First-principles data

antifluorite Na2S by r2SCAN+rVV10 => theoretical energy band gap 3.06 eV
Bi2ZnB2O7 in Pba2, #32, at the r2SCAN geometry by HISS => theoretical energy band gap 4.26 eV [experiment: Bi2ZnB2O7 (phase not stated): band gap 3.03 eV]
kesterite Cu2ZnGeSe4, at the r2SCAN geometry by HSE => theoretical energy band gap 1.02 eV [experiment: band gap 1.38 eV (powder, diffuse reflectance)]
tetragonal BiOBr in P4/nmm, #129, geometry from r2SCAN plus rVV10 nonlocal correlation by DD-RSH-CAM with spin-orbit coupling => theoretical energy band gap 3.13 eV [experiment: band gap 2.8 eV (matlockite (PbFCl type), approximate)]
cubic CaTiO3 by GGA-PBE => theoretical energy band gap 1.89 eV [experiment: CaTiO3 (Pnma): band gap 3.24 eV (powder, diffuse reflectance)]
Eu3Fe5O12 in Ia-3d by PBE+D3 => theoretical energy band gap 0.00 eV
SmScO3 in Pnma, #62, at the r2SCAN geometry by PBE0 (remark: 4f levels left out) => theoretical energy band gap 6.99 eV [experiment: SmScO3 (Pnma): optical gap 5.55 eV (from extrapolating the direct absorption edge, at an unstated temperature, by spectroscopic ellipsometry, on a film)]
HT-LiCoO2, after r2SCAN+U structural relaxation by mTASK => theoretical energy band gap 2.36 eV
tetragonal SrC2 in I4/mmm by HSEsol => theoretical energy band gap 2.76 eV
BiO(IO3) in Pca21, #29, geometry from r2SCAN plus rVV10 nonlocal correlation by r2SCANh => theoretical energy band gap 3.48 eV [experiment: band gap 3.0 eV (powder, UV-vis diffuse reflectance)]
Zn2MoO4(TeO3) in P21, #4 by HSE => theoretical energy band gap 4.86 eV
Ba5In4Te4S7 in Imm2, #44 by r2SCANh => theoretical energy band gap 2.20 eV [experiment: band gap 2.13 eV (optical absorption edge)]
CaI2 in P-3m1 by vdW-DF2 => theoretical energy band gap 3.43 eV [experiment: band gap 6.0 eV]
sursassite (Mn2Al3Si3O11(OH)3) by r2SCANh => theoretical energy band gap 4.78 eV
Bi3O4Cl in C2/c by PBE0 => theoretical energy band gap 4.39 eV [experiment: optical gap 2.79 eV (powder, indirect)]
Tl2BiP2S7 in C2/c, #15, geometry from r2SCAN plus rVV10 nonlocal correlation by G₀W₀@r2SCAN => theoretical energy band gap 3.15 eV
ZnIn2Te4 in I-4 by vdW-DF-cx => theoretical energy band gap 0.84 eV [experiment: band gap 1.4 eV (roughly, a direct gap, at an unstated temperature, by optical absorption)]
Cr23C6 in Fm-3m by HSEsol => theoretical energy band gap 0.00 eV [experiment: band gap 0 eV (metallic, no gap)]
NbS2Cl2 in C2/m, #12 by HSEsol => theoretical energy band gap 2.52 eV [experiment: band gap 1.89 eV (single crystal, 298 K, indirect, optical absorption)]
β-GaS by r²SCAN => theoretical energy band gap 2.15 eV [experiment: band gap 2.5 eV]
VMoO5 in P4/n, #85 by r2SCAN+U+rVV10 => theoretical energy band gap 1.81 eV [experiment: band gap 1.6 eV (photoacoustic spectroscopy)]
MnPS3 in C2/m, #12 by r2SCAN0 => theoretical energy band gap 4.25 eV [experiment: optical gap 3.0 eV (monoclinic)]
PbFeO(BO3) in Pnma by r²SCAN => theoretical energy band gap 1.58 eV
lacunar spinel GaV4Se8 in F-43m, #216, at the r2SCAN geometry by HSE => theoretical energy band gap 0.41 eV [experiment: band gap 0.17 eV (cubic lacunar spinel, single crystal, 300 K, infrared reflectivity)]